{"compound": "orthorhombic MnFePtNi", "space_group": "Pmmm, orthorhombic", "system": "+2.4% uniaxial strain along [100]", "method": "WC", "density of states within about 0.2 eV of the Fermi level [states/eV per atom]": 1.189, "spin polarisation near the Fermi level [%]": -22.21, "largest spin moment on one atom [μB]": 3.217}
{"compound": "cubic Mg3Bi", "space_group": "Pm-3m, cubic", "method": "PET-OMAD-S (machine-learned potential)", "shear modulus (Hill average) [GPa]": 13.64, "Young's modulus (Hill average) [GPa]": 37.07, "elastic constant C11 [GPa]": 63.21, "elastic constant C12 [GPa]": 34.04, "elastic constant C44 [GPa]": 13.05, "Poisson's ratio (Hill average)": 0.359}
{"compound": "hexagonal AgAl", "space_group": "P-6m2, hexagonal", "system": "+2.4% biaxial strain in the (0001) plane", "method": "LDA+SOC", "density of states within about 0.2 eV of the Fermi level [states/eV per atom]": 0.264, "mean Fermi velocity [10⁵ m/s]": 9.681}
{"compound": "monoclinic Ga4AlAs5", "space_group": "Cm, monoclinic", "system": "on the lattice of Ga4AlP5", "method": "r²SCAN", "computed band gap [eV]": 1.61, "measured": "Al0.2Ga0.8As (alloy, F-43m): band gap 1.7 eV (film, host layers of quantum well solar cell)"}
{"compound": "monoclinic NbWTe4", "space_group": "Cm, monoclinic", "method": "rev-vdW-DF2", "mean distance from the Te site to its 3 nearest neighbours [Å]": 2.771}
{"compound": "monoclinic Si (silicon)", "space_group": "C2/m, monoclinic", "system": "+1.6% biaxial strain in the (001) plane, other dimensions held", "method": "GFN1-xTB (tight binding)", "remark": "without LO-TO splitting", "top optical phonon [cm⁻¹]": 446, "measured": "unstrained Si (Fd-3m): highest zone-centre phonon 521 cm⁻¹ (at room temperature, by Raman spectroscopy)"}
{"compound": "tetragonal iron telluride", "method": "LDA", "net moment [μB per atom]": 1.15}
{"compound": "orthorhombic Ga3AlAs4", "space_group": "Amm2, orthorhombic", "system": "+4.5% shear strain between [100] and [010]", "method": "GFN1-xTB (tight binding)", "remark": "without LO-TO splitting", "top optical phonon [cm⁻¹]": 317}
{"compound": "Ag3Cu5O4", "space_group": "Cm", "system": "+3% biaxial strain in the (001) plane", "method": "vdW-DF-cx", "computed band gap [eV]": 0.25}
{"compound": "rhombohedral GaIn6P7", "space_group": "R3m, rhombohedral", "method": "HSE06", "computed band gap [eV]": 1.32}
{"compound": "InGa3P4", "space_group": "P3m1", "method": "GW (G0W0 from PBE)", "computed band gap [eV]": 1.51}
{"compound": "Pb5Zr3Ti2O15", "space_group": "R3m", "system": "+1.2% biaxial strain in the (0001) plane", "method": "GGA-PBE", "volume [Å³ per atom]": 14.4}
{"compound": "rhombohedral MgSnN2 (magnesium tin nitride)", "space_group": "R3m, rhombohedral", "method": "PW91", "volume [Å³ per atom]": 14.9}
{"compound": "cubic Ba2HfZrO6", "space_group": "Fm-3m, cubic", "method": "LDA", "remark": "without LO-TO splitting", "top optical phonon [cm⁻¹]": 825}
{"compound": "Ga4Se3S", "system": "two-dimensional crystal", "method": "r²SCAN", "mean distance to the nearest neighbour [Å]": 2.413, "height between the outermost atoms [Å]": 4.797, "lattice constant a [Å]": 3.724, "lattice constant b [Å]": 6.445, "mean distance from the Ga site to its 4 nearest neighbours [Å]": 2.434}
{"compound": "W2TiReS8", "space_group": "P3m1", "system": "+2% uniaxial strain along [11-20], other dimensions held", "method": "PBE+D3(BJ)", "remark": "doubtful", "density of states within about 0.4 eV of the Fermi level [states/eV per atom]": 0.288, "spin polarisation near the Fermi level [%]": 12.11, "largest spin moment on one atom [μB]": 0.322}